DFT results

MgGeO3 ilmenite, temperature: 300 by Boltzmann equation in the hybrid HSE06 -> average lattice thermal conductivity at room temperature from the Boltzmann transport equation (HSE06) 16.34 W/(m·K), lattice thermal conductivity along the least conductive direction at room temperature (BTE, HSE06) 13.98 W/(m·K), highest-to-lowest directional ratio of lattice thermal conductivity κl at room temperature obtained by solving the BTE with HSE06 1.25, avg. phonon linewidth/frequency (300 K, BTE, HSE06) 1.21 %, off-diagonal fraction κOD/κL at room temperature from phonon Boltzmann transport at the HSE06 level 2.30 %
Sb2Te2S (R-3m), temperature: 300 by Boltzmann equation in the hybrid HSE06+D3 -> average lattice thermal conductivity at room temperature from the Boltzmann transport equation (HSE06) 2.06 W/(m·K), lattice thermal conductivity along the least conductive direction at room temperature (BTE, HSE06) 1.11 W/(m·K), highest-to-lowest directional ratio of lattice thermal conductivity κl at room temperature obtained by solving the BTE with HSE06 2.28, avg. phonon linewidth/frequency (300 K, BTE, HSE06) 3.30 %, off-diagonal fraction κOD/κL at room temperature from phonon Boltzmann transport at the HSE06 level 10.00 %
inverse spinel Mg2SnO4 (#74), temperature: 300 by Boltzmann equation in the hybrid HSE06 -> average lattice thermal conductivity at room temperature from the Boltzmann transport equation (HSE06) 22.80 W/(m·K), lattice thermal conductivity along the least conductive direction at room temperature (BTE, HSE06) 19.72 W/(m·K), highest-to-lowest directional ratio of lattice thermal conductivity κl at room temperature obtained by solving the BTE with HSE06 1.43, avg. phonon linewidth/frequency (300 K, BTE, HSE06) 0.91 %, off-diagonal fraction κOD/κL at room temperature from phonon Boltzmann transport at the HSE06 level 1.67 %
olivine Mg2GeO4, temperature: 300 by Boltzmann equation in the hybrid HSE06 -> average lattice thermal conductivity at room temperature from the Boltzmann transport equation (HSE06) 6.99 W/(m·K), lattice thermal conductivity along the least conductive direction at room temperature (BTE, HSE06) 4.48 W/(m·K), highest-to-lowest directional ratio of lattice thermal conductivity κl at room temperature obtained by solving the BTE with HSE06 1.91, avg. phonon linewidth/frequency (300 K, BTE, HSE06) 1.78 %, off-diagonal fraction κOD/κL at room temperature from phonon Boltzmann transport at the HSE06 level 6.40 %
Mg2HgZnS4 (#121), temperature: 300 by Boltzmann equation in the hybrid HSE06 -> average lattice thermal conductivity at room temperature from the Boltzmann transport equation (HSE06) 4.93 W/(m·K), lattice thermal conductivity along the least conductive direction at room temperature (BTE, HSE06) 3.70 W/(m·K), highest-to-lowest directional ratio of lattice thermal conductivity κl at room temperature obtained by solving the BTE with HSE06 1.50, avg. phonon linewidth/frequency (300 K, BTE, HSE06) 1.80 %, off-diagonal fraction κOD/κL at room temperature from phonon Boltzmann transport at the HSE06 level 3.00 %
Sb2S3 (#14), temperature: 300 by Boltzmann equation in the hybrid HSE06+D3 (remark: relaxed again to a volume 8% smaller than its try's) -> average lattice thermal conductivity at room temperature from the Boltzmann transport equation (HSE06) 2.25 W/(m·K), lattice thermal conductivity along the least conductive direction at room temperature (BTE, HSE06) 1.05 W/(m·K), highest-to-lowest directional ratio of lattice thermal conductivity κl at room temperature obtained by solving the BTE with HSE06 3.09, avg. phonon linewidth/frequency (300 K, BTE, HSE06) 1.85 %, off-diagonal fraction κOD/κL at room temperature from phonon Boltzmann transport at the HSE06 level 6.20 %; vs expt.: Sb2S3 (Pnma): thermal conductivity = 1.3 W/(m K) (300 K)
CdAl4Sb4S (#160), temperature: 300 by Boltzmann equation in the hybrid HSE06 -> average lattice thermal conductivity at room temperature from the Boltzmann transport equation (HSE06) 12.29 W/(m·K), lattice thermal conductivity along the least conductive direction at room temperature (BTE, HSE06) 7.97 W/(m·K), highest-to-lowest directional ratio of lattice thermal conductivity κl at room temperature obtained by solving the BTE with HSE06 1.81, avg. phonon linewidth/frequency (300 K, BTE, HSE06) 0.70 %, off-diagonal fraction κOD/κL at room temperature from phonon Boltzmann transport at the HSE06 level 0.58 %
Tl2Hg5Te8 (I-4m2), temperature: 300 by Boltzmann equation in the hybrid HSE06 (remark: k-mesh untested) -> average lattice thermal conductivity at room temperature from the Boltzmann transport equation (HSE06) 0.692 W/(m·K), lattice thermal conductivity along the least conductive direction at room temperature (BTE, HSE06) 0.67 W/(m·K), highest-to-lowest directional ratio of lattice thermal conductivity κl at room temperature obtained by solving the BTE with HSE06 1.04
InNbO4 (P2/c), temperature: 300 by Boltzmann equation in the hybrid HSE06 -> average lattice thermal conductivity at room temperature from the Boltzmann transport equation (HSE06) 9.18 W/(m·K), lattice thermal conductivity along the least conductive direction at room temperature (BTE, HSE06) 6.38 W/(m·K), highest-to-lowest directional ratio of lattice thermal conductivity κl at room temperature obtained by solving the BTE with HSE06 1.84, avg. phonon linewidth/frequency (300 K, BTE, HSE06) 1.80 %, off-diagonal fraction κOD/κL at room temperature from phonon Boltzmann transport at the HSE06 level 4.33 %
wurtzite MgSe (#186), temperature: 300 by Boltzmann equation in the hybrid HSE06 -> average lattice thermal conductivity at room temperature from the Boltzmann transport equation (HSE06) 23.53 W/(m·K), lattice thermal conductivity along the least conductive direction at room temperature (BTE, HSE06) 22.18 W/(m·K), highest-to-lowest directional ratio of lattice thermal conductivity κl at room temperature obtained by solving the BTE with HSE06 1.18, avg. phonon linewidth/frequency (300 K, BTE, HSE06) 0.80 %, off-diagonal fraction κOD/κL at room temperature from phonon Boltzmann transport at the HSE06 level 0.00 %
Ti3GeO8 (#10), temperature: 300, grain: 20 by Boltzmann equation in the hybrid HSE06 -> average lattice thermal conductivity at room temperature from the Boltzmann transport equation (HSE06) 5.63 W/(m·K), lattice thermal conductivity along the least conductive direction at room temperature (BTE, HSE06) 3.89 W/(m·K), highest-to-lowest directional ratio of lattice thermal conductivity κl at room temperature obtained by solving the BTE with HSE06 2.14, avg. phonon linewidth/frequency (300 K, BTE, HSE06) 5.90 %, off-diagonal fraction κOD/κL at room temperature from phonon Boltzmann transport at the HSE06 level 18.83 %, orientation-averaged phonon thermal conductivity at room temperature for a crystallite size of 20 nm, calculated with the HSE06 hybrid functional 3.87 W/(m·K)
AgAl3As2Te2 (#115), temperature: 300 by Boltzmann equation in the hybrid HSE06 -> average lattice thermal conductivity at room temperature from the Boltzmann transport equation (HSE06) 3.38 W/(m·K), lattice thermal conductivity along the least conductive direction at room temperature (BTE, HSE06) 1.49 W/(m·K), highest-to-lowest directional ratio of lattice thermal conductivity κl at room temperature obtained by solving the BTE with HSE06 2.91, avg. phonon linewidth/frequency (300 K, BTE, HSE06) 1.68 %, off-diagonal fraction κOD/κL at room temperature from phonon Boltzmann transport at the HSE06 level 2.65 %
Tb2TeS2 (#62), temperature: 300 by Boltzmann equation in the hybrid HSE06 -> average lattice thermal conductivity at room temperature from the Boltzmann transport equation (HSE06) 1.98 W/(m·K), smallest eigenvalue of the HSE06 κl tensor at room temperature 1.43 W/(m·K), maximum-to-minimum directional phonon thermal conductivity ratio at room temperature from HSE06 2.04, mean relative phonon linewidth at room temperature (HSE06) 2.2 %, off-diagonal fraction κOD/κL at room temperature from phonon Boltzmann transport at the HSE06 level 8.21 %
Y3PdO (#62), temperature: 300 by Boltzmann equation in the hybrid HSE06 (remark: without scattering by electrons; metallic, and in good metals electrons carry most of the heat; the lattice part leaves out scattering by electrons, so may be too high) -> average lattice thermal conductivity at room temperature from the Boltzmann transport equation (HSE06) 2.08 W/(m·K), smallest eigenvalue of the HSE06 κl tensor at room temperature 2.04 W/(m·K), highest-to-lowest directional ratio of lattice thermal conductivity κl at room temperature obtained by solving the BTE with HSE06 1.03
In5PbSb3Te (#1), temperature: 300 by Boltzmann equation in the hybrid HSE06 (remark: without scattering by electrons; metallic, and in good metals electrons carry most of the heat; the lattice part leaves out scattering by electrons, so may be too high) -> average lattice thermal conductivity at room temperature from the Boltzmann transport equation (HSE06) 3.67 W/(m·K), lattice thermal conductivity along the least conductive direction at room temperature (BTE, HSE06) 3.61 W/(m·K), highest-to-lowest directional ratio of lattice thermal conductivity κl at room temperature obtained by solving the BTE with HSE06 1.05
Ba3Hf2O7 (#139), temperature: 300 by Boltzmann equation in the hybrid HSE06 -> average lattice thermal conductivity at room temperature from the Boltzmann transport equation (HSE06) 3.52 W/(m·K), lattice thermal conductivity along the least conductive direction at room temperature (BTE, HSE06) 2.22 W/(m·K), highest-to-lowest directional ratio of lattice thermal conductivity κl at room temperature obtained by solving the BTE with HSE06 1.87, avg. phonon linewidth/frequency (300 K, BTE, HSE06) 3.28 %, off-diagonal fraction κOD/κL at room temperature from phonon Boltzmann transport at the HSE06 level 11.30 %